Calculated properties

Within PBEsol+D3(BJ), tetragonal LiBeAs (P4/nmm, No. 129) ((110) plane strained biaxially by +0.75%) is found to have a mean atomic volume of 14 A^3/atom. In the lab, unstrained LiBeAs (P4/nmm) shows a volume of 14.57 Å³/atom (diffraction).

Within PBEsol, CdZnGe2O6 (R3) is found to have a mean atomic volume of 11 A^3/atom.

Within r2SCAN, TiPtSiGe (Pmc21) (+4.5% biaxial strain in the (001) plane) is found to have a mean atomic volume of 17 A^3/atom.

tetragonal In2GaAs3 (I-4m2, No. 119) ((001) plane strained biaxially by +3%) was studied in PBE+D3, where its mean atomic volume equals 28 A^3/atom.

Within PBE, rhombohedral CoNi2TeO6 (R3, No. 146) ((0001) plane strained biaxially by -1.5%) is found to have a mean atomic volume of 11 A^3/atom.

Within PBEsol, rhombohedral GeSi7 (R3m, No. 160) ((0001) plane strained biaxially by -1.5%) is found to have a mean atomic volume of 20 A^3/atom.

Al3GaAs4 (P-43m) was studied in PBE, where its mean atomic volume equals 24 A^3/atom.

Within PBE, SrLaAlO4 (I4mm) is found to have a mean atomic volume of 13 A^3/atom.

ferroelectric orthorhombic ZrO2 ((100) plane strained biaxially by +3%) was studied in r2SCAN, where its mean atomic volume equals 12 A^3/atom. Experiment gives unstrained ZrO2 (Pca21) a volume of 11.28 Å³/atom (diffraction).

tetragonal AgAl3 (P4/mmm, No. 123) was studied in EAM (force field), where its mean atomic volume equals 17 A^3/atom.

monoclinic CuScW2O8 (P2, No. 3) was studied in LDA, where its mean atomic volume equals 11 A^3/atom.

Within SevenNet-0 (machine-learned potential), Hf2Mo3N5 (I4/mmm) is found to have a mean atomic volume of 11 A^3/atom.

Within MACE-MPA-0+D3(BJ) (machine-learned potential), monoclinic In2SeS (Cm, No. 8) is found to have a mean atomic volume of 25 A^3/atom.

rhombohedral Ti3VC2N2 (R-3m, No. 166) (uniaxial strain ∥ [0001]: +0.8%) was studied in GFN1-xTB (tight binding), where its mean atomic volume equals 9 A^3/atom.

monoclinic WMo3N4 (P2/m, No. 10) was studied in r2SCAN, where its mean atomic volume equals 10 A^3/atom.

HfTa2NbN4 (P2/m) was studied in PBEsol, where its mean atomic volume equals 11 A^3/atom.